DFT results

Within r2SCAN+rVV10, wurtzite AlN with B on 16.7% of the cation sites ((0001) film at +3% biaxial strain, one quasi-random Al40B8N48 cell) (remark: not checked against measurements) is found to have an a-axis lattice constant of 3.109 Å and a cell length c of 4.760 Å.
Within r2SCAN+rVV10, a 180° ferroelectric domain wall lying in the (11-20) plane of wurtzite Ga0.817Sc0.183N (armchair inversion domain boundary, single random configuration of 240 sites) is found to have a single-domain lattice parameter a of 3.241 Å and a single-domain lattice parameter c of 5.198 Å.
wurtzite GaN with 16.7% Mg and 8.33% Ta on the cation sublattice (zero stress, one Ga36Mg8Ta4N48 special quasirandom structure (SQS)) was studied in HSE06 (remark: not checked against measurements), where its a-axis lattice constant equals 3.240 Å and its cell length c equals 5.209 Å.
rutile TiO2 with 2 Al for Ti and 1 O vacancy in 8 formula units (lowest arrangement found, (101) film at +2% biaxial strain, space group P1, the ideal rutile cell's axes) was studied in LDA (remark: not checked against measurements), where its a-axis lattice constant equals 4.554 Å, its lattice constant b equals 4.594 Å, its unit-cell dimension c equals 2.914 Å, its formula-unit volume equals 30.46 Å3 and its largest absolute difference between a cell angle and 90° equals 1.8 degrees.
Within PBEsol, h-BN-like GaN with 16.7% La substitution on the cation sublattice, layers constrained to be planar (ε_xx = ε_yy = -1% referred to the wurtzite phase's (0001) plane, one SQS realization, Ga40La8N48) (remark: not checked against measurements) is found to have an a-axis lattice constant of 3.283 Å and a cell length c of 5.679 Å.
Ti-substituted wurtzite Al0.67Sc0.33N (cation-site fraction 12.5%) with compensating cation vacancies (cation-site fraction 4.17%) (zero stress, one Al24Sc16Ti6N48 special quasirandom structure (SQS)) was studied in r²SCAN (remark: not checked against measurements), where its a-axis lattice constant equals 3.343 Å and its cell length c equals 4.818 Å.
Within LDA, a periodic (100) heterostructure of rutile-structured TiO2 and GeO2 (2 and 2 cation planes in turn, stress-free, space group Pmn21, the ideal rutile cell's axes) (remark: not checked against measurements) is found to have an a-axis lattice constant of 4.480 Å, a lattice constant b of 4.473 Å, a unit-cell dimension c of 2.887 Å and a formula-unit volume of 28.93 Å3.
Gd,F-codoped polar orthorhombic ZrO2 (Pca2₁) with Gd on 12.5% of cation sites and F on 6.25% of anion sites (zero stress, one Zr28Gd4O60F4 special quasirandom structure (SQS)) was studied in r²SCAN (remark: not checked against measurements), where its a-axis lattice constant equals 5.323 Å, its b equals 5.123 Å and its cell length c equals 5.165 Å.
Within r2SCAN+rVV10, h-BN-like GaN with 33.3% In substitution on the cation sublattice, layers constrained to be planar (ε_xx = ε_yy = -1% referred to the wurtzite phase's (0001) plane, one SQS realization, Ga32In16N48) (remark: not checked against measurements) is found to have an a-axis lattice constant of 3.262 Å and a cell length c of 5.437 Å.
Within r2SCAN+rVV10, a 180° ferroelectric domain wall lying in the (10-10) plane of wurtzite Zn0.750Be0.250O (zigzag-type IDB*, one random solid-solution snapshot, N = 216 sites) is found to have a single-domain lattice parameter a of 3.088 Å and a single-domain lattice parameter c of 4.978 Å.
Sc-doped rocksalt AlN with 4.17% of the cation sites substituted (zero stress, one Al46Sc2N48 special quasirandom structure (SQS)) was studied in r2SCAN+rVV10, where its a-axis lattice constant equals 4.058 Å.
Within LDA, Hf0.5Zr0.5O2:La (Pca2₁, 12.5% cation-site substitution, 3.12% of O sites vacant for charge balance) ((001) thin film under 0% biaxial strain, one quasirandom Hf14Zr14La4O62 supercell) (remark: not checked against measurements; the polar phase is strongly distorted) is found to have an a-axis lattice constant of 5.228 Å, a b of 5.067 Å and a cell length c of 5.112 Å.
Within r²SCAN, h-BN-like GaN with 41.7% Sc substitution on the cation sublattice, layers constrained to be planar (zero stress, one Ga28Sc20N48 special quasirandom structure (SQS)) is found to have an a-axis lattice constant of 3.492 Å and a cell length c of 4.533 Å.
Within RPBE, L21 ScCu2In is found to have a cell parameter a of 6.5006 Å. When it is measured, a = 6.362 Å (MnCu2Al type).
Within r2SCAN+rVV10, rutile TiO2 with 1 Si for Ti in 8 formula units ((110) film clamped to the lattice of IrO2, space group Cm, the ideal rutile cell's axes a ≤ b) (remark: not checked against measurements; for one orientation of the dopants) is found to have an a-axis lattice constant of 4.470 Å, a lattice constant b of 4.470 Å, a unit-cell dimension c of 3.161 Å, a formula-unit volume of 31.55 Å3 and a largest absolute difference between a cell angle and 90° of 1.2 degrees.
Within HSE06, cerium-doped Pca2_1 HfO2 (12.5% of cation sites) with the dopants filling neighbouring cation planes perpendicular to the polar c axis successively (Hf28Ce4O64 supercell, zero stress) (remark: not checked against measurements) is found to have an a-axis lattice constant of 5.284 Å, a b of 5.088 Å and a cell length c of 5.114 Å.
polar orthorhombic ZrO2 (Pca2₁) with N on 6.25% of anion sites, charge-compensated by vacancies on 3.12% of O sites (Zr32O58N4 supercell, zero stress) was studied in r²SCAN (remark: not checked against measurements; the polar phase is strongly distorted; a more distorted form of the stress-free polar phase is lower), where its a-axis lattice constant equals 5.237 Å, its b equals 5.095 Å and its cell length c equals 5.122 Å.
Within r2SCAN+rVV10, zirconium-doped Pca2_1 HfO2 (50% of cation sites) with the dopants filling neighbouring cation planes perpendicular to the polar c axis successively (Hf16Zr16O64 supercell, zero stress) is found to have an a-axis lattice constant of 5.250 Å, a b of 5.040 Å and a cell length c of 5.063 Å.
polar orthorhombic (Pca21) Hf0.5Zr0.5O2 with Ge on 6.25% of the cation sites ((111) film at +2% biaxial strain, one quasi-random Hf15Zr15Ge2O64 cell) was studied in r²SCAN (remark: not checked against measurements), where its a-axis lattice constant equals 5.354 Å, its b equals 5.066 Å and its cell length c equals 5.085 Å.
Hf0.5Zr0.5O2:(Al,Nb) in the polar Pca2₁ phase, on 12.5% and 12.5% of cation sites respectively (zero stress, one Hf12Zr12Al4Nb4O64 special quasirandom structure (SQS)) was studied in r2SCAN+rVV10 (remark: not checked against measurements), where its a-axis lattice constant equals 5.291 Å, its b equals 4.957 Å and its cell length c equals 5.025 Å.
Within PBEsol, hcp magnesium metal is found to have a cell parameter a of 3.1754 Å and a cell length c of 5.1572 Å. In the lab, it shows a = 3.21 Å (hex).
wurtzite Al0.67Sc0.33N with 4.17% Zn and 4.17% Hf on the cation sublattice (zero stress, one Al28Sc16Hf2Zn2N48 special quasirandom structure (SQS)) was studied in HSE06 (remark: not checked against measurements), where its a-axis lattice constant equals 3.294 Å and its cell length c equals 5.004 Å.
wurtzite AlN with 25% Ca and 12.5% Ta on the cation sublattice (zero stress, one Al30Ca12Ta6N48 special quasirandom structure (SQS)) was studied in r²SCAN (remark: not checked against measurements), where its a-axis lattice constant equals 3.318 Å and its cell length c equals 5.205 Å.
Within LDA, wurtzite-structure GaN with 50% of its cation sites occupied by Sc ((0001) thin film under +2% biaxial strain, one quasirandom Ga24Sc24N48 supercell) (remark: not checked against measurements) is found to have an a-axis lattice constant of 3.426 Å and a cell length c of 4.803 Å.
Within r²SCAN, polar orthorhombic (Pca21) Hf0.5Zr0.5O2 with Te on 12.5% of the cation sites (stress-free, one quasi-random Hf14Zr14Te4O64 cell) (remark: not checked against measurements) is found to have an a-axis lattice constant of 5.323 Å, a b of 5.082 Å and a cell length c of 5.093 Å.
Within PBEsol, a periodic (100) heterostructure of rutile-structured TiO2 and ZrO2 (1 and 1 cation planes in turn, stress-free, space group Cmc21, the ideal rutile cell's axes) (remark: not checked against measurements) is found to have an a-axis lattice constant of 4.722 Å, a lattice constant b of 4.722 Å, a unit-cell dimension c of 3.147 Å, a formula-unit volume of 35.06 Å3 and a largest absolute difference between a cell angle and 90° of 1.7 degrees.
Within PBEsol, Y-doped anatase TiO2 with 2 Y on the Ti sublattice and 2 H at interstitial sites per 8 f.u. (energetically preferred among sampled configurations, mechanically free, P1 structure, axes a ≤ b of the anatase parent cell) (remark: not checked against measurements; the anatase cell is partly reconstructed) is found to have an a-axis lattice constant of 3.587 Å, a lattice constant b of 3.803 Å, a unit-cell dimension c of 10.891 Å, a formula-unit volume of 36.62 Å3 and a largest absolute difference between a cell angle and 90° of 9.4 degrees.
Within LDA, Ruddlesden-Popper Sr3Ti2O7 with 1 La for Sr and 1 Sc for Ti in 2 formula units (lowest arrangement found, stress-free, space group P1, the ideal Ruddlesden-Popper cell's axes a ≤ b) (remark: not checked against measurements) is found to have an a-axis lattice constant of 3.890 Å, a lattice constant b of 3.901 Å, a unit-cell dimension c of 20.093 Å, a formula-unit volume of 152.43 Å3, a mean bridging-anion bond angle between neighbouring octahedra of 171.2 degrees and a largest absolute difference between a cell angle and 90° of 0.3 degrees.
Within r²SCAN, polar orthorhombic Hf0.5Zr0.5O2 (space group Pca2₁) ((011) thin film under +3% biaxial strain, one quasirandom Hf16Zr16O64 supercell) (remark: not checked against measurements) is found to have an a-axis lattice constant of 5.425 Å, a b of 5.067 Å and a cell length c of 5.114 Å.
Within r2SCAN+rVV10, zinc blende AlN with Zn on 25% of the cation sites and Hf on 25% of the cation sites (stress-free, one quasi-random Al24Zn12Hf12N48 cell) (remark: not checked against measurements) is found to have an a-axis lattice constant of 4.558 Å.
Within r²SCAN, the scandium iridium boride ScIr3B (space group Pm-3m, No. 221) is found to have a cell parameter a of 4.117 Å. Experiment gives ScIr3B (Pm-3m) a = 3.999 Å (diffraction).
magnesium-substituted bulk Al0.75Sc0.25N in the graphite-like hexagonal phase (sheets held planar, 12.5% of cations substituted, compensated by removing 4.17% of the nitrogen) (zero stress, one Al30Sc12Mg6N46 special quasirandom structure (SQS)) was studied in r²SCAN (remark: not checked against measurements), where its a-axis lattice constant equals 3.438 Å and its cell length c equals 4.280 Å.